* In₃Hg₃As₂PSe₃ [Cm]: optPBE-vdW frequency of the lowest Γ-point optical mode (negative values denote imaginary frequencies) 24.22 cm⁻¹
* Sn₂HfGeO₈ [Cmm2]: DFT (LDA) electron band mass 0.29 m₀
* strontium gallate [P2₁/m]: DFT-r2SCAN atomic volume 12.1 Å3/atom [lab value: SrGa2O4 (P21/c): volume = 14.42 Å³/atom (diffraction)]
* sodium iridium telluride NaIrTe₂ [P6₃/mmc], (0001) in-plane biaxial strain of -0.75%: PBE0 computed minimum vertical band gap 2.050 eV, strain-induced change in total energy 1.340 meV per atom, average in-plane stress (σxx + σyy)/2 (tensile > 0) -1.099 GPa
* SrCuPb intermetallic [P6₃/mmc]: DFT-PBEsol atomic volume 26.2 Å3/atom
* Pb₅C₂Ge₃ [R3m], at p = 4 GPa: MACE-MPA-0 (machine-learned potential) (remark: without LO-TO splitting) maximum zone-center phonon frequency (no LO-TO splitting) 420 cm⁻¹
* Ni₂AgCuIn₂ intermetallic [P3m1], (112̄0) in-plane biaxial strain of -2%: DFT-r2SCAN a 4.312 Å, lattice parameter c 5.394 Å, D_calc 9.718 g/cm^3, avg. NN distance rNN 2.575 Å, shortest Cu–neighbor distance in the first coordination shell 2.536 Å, longest Cu bond length in the first coordination shell 3.207 Å
* Zn₂GaAl₂ intermetallic [P3̄m1]: DFT-r2SCAN enthalpy of formation 0.16 eV/atom
* GaB3As3P [P3m1]: DFT-HSE06 density of states N(E) averaged over approximately EF ± 0.2 eV 0.059 states/eV per atom
* rhombohedral boron monosulfide: mTASK computed electronic band gap 3.00 eV [lab value: band gap = 3.1 eV (rhombohedral layered r-BS, powder, 300 K, UV-visible absorption spectroscopy)]
* cesium gold chloride Cs₂AuCl [Cmcm], (001) in-plane biaxial strain of +2.4%: DFT-PBEsol strain-induced change in total energy 3.226 meV per atom, average in-plane stress (σxx + σyy)/2 (tensile > 0) 0.523 GPa
* Zn₄SeS₃F₄ [P1]: DFT-r2SCAN D_calc 3.537 g/cm^3, avg. NN distance rNN 2.012 Å, a 5.949 Å, b-axis length 6.259 Å, lattice parameter c 6.545 Å, average bond length from Se to its 3 closest atoms 2.368 Å